Crystal & Symmetry & Case & Functional & Remark & Result & experiment \\
\hline
Eu3RhB4 & Immm & - & PBE+U & - & largest spin moment on one atom 6.780 μB & - \\
ScInSi2 & P-3m1 & - & PBEsol & - & volume 19.3 Å³ per atom & - \\
LaNaSeSO8 & P3m1 & in the unit cell of LaAgSeSO8 & PBEsol & - & calculated smallest direct gap 3.729 eV & - \\
KSbSeTe & R3m & - & HSE06 & - & mean electron effective mass 0.17 electron masses & - \\
ordered CdSe0.5Te0.5 & P3m1 & - & HSE06 & - & calculated smallest direct gap 1.056 eV; shear modulus (Hill average) 15.10 GPa; Young's modulus (Hill average) 40.62 GPa; elastic constant C11 64.97 GPa; elastic constant C12 35.62 GPa; elastic constant C13 29.62 GPa & - \\
MoTiGaC & P-3m1 & - & HSE06 & - & calculated band gap 0.00 eV & - \\
MgCdS2 & P-4m2 & - & HSE06 & - & volume 24.0 Å³ per atom & - \\
NbMoCo4 & F-43m & - & vdW-DF2 & - & formation energy -0.05 eV per atom & - \\
AuSbSe & C2/m & pressurized to 2 GPa & r²SCAN & - & volume 24.9 Å³ per atom & - \\
Co2Pt2Ni3 & R-3m & uniaxial strain ε = -2.4% along [1-100] & PBEsol & - & mean transverse strain 0.734 % & - \\
Ta3SnC4 & Pm & - & PET-OMat-S (machine-learned potential) & - & formation energy 0.52 eV per atom & - \\
AsF3 & Ama2 & - & TASK & - & calculated smallest direct gap 7.238 eV & - \\
Ge5S2SeTe2 & C2/m & - & r²SCAN & - & calculated band gap 0.25 eV & - \\
A15 Nb3Ir & - & (111)-plane biaxial strain: +2.4%, cell clamped out of plane & PBEsol & - & calculated band gap 0.00 eV & unstrained Nb3Ir (Pm-3n): band gap 0 eV (a metal, no gap) \\
Pd9AuSn2 & P4/mmm & - & HSE06 & - & bulk modulus 163 GPa & - \\
KRb3Li4Te4 & P-1 & - & PBEsol+D4 & doubtful & hole mass (harmonic mean over directions) 0.737 m_e & - \\
Ta4RhSn & I422 & - & MACE-MPA-0 (machine-learned potential) & - & bulk modulus 225 GPa & - \\
Nb3Au & Pm-3n & - & r²SCAN & - & lattice constant a 5.217 Å; density 11.12 g/cm³; mean distance to the nearest neighbour 2.686 Å & a = 5.2 Å (A15) \\
InBi & P4/nmm & (100) biaxial strain, ε = -2.4% & PET-OMat-S (machine-learned potential) & - & volume 30.9 Å³ per atom & unstrained InBi (P4/nmm): volume 29.88 Å³/atom (diffraction) \\
La3CdO & Pm-3m & - & HSE06 & doubtful: it includes the strain energy of another functional's geometry & formation energy -1.39 eV per atom & - \\
Fe5Mn3 & I4/mmm & - & SCAN+rVV10 & doubtful & density of states within about 0.2 eV of the Fermi level 0.639 states/eV per atom; spin polarisation near the Fermi level -15.85 %; largest spin moment on one atom 3.089 μB & - \\
wurtzite ZnS & P63mc & - & r²SCAN & - & hole mass (harmonic mean over directions) 0.497 m_e & hole mass 1.4 m_e (along c, top) \\
CsNa2Bi & Pmmn & on the lattice of RbNa2Bi & HSE12s & - & calculated band gap 0.56 eV & - \\
Pd5Au2Cu & I4/mmm & uniaxial strain ε = +0.75% along [100] & r²SCAN & - & volume 15.3 Å³ per atom & - \\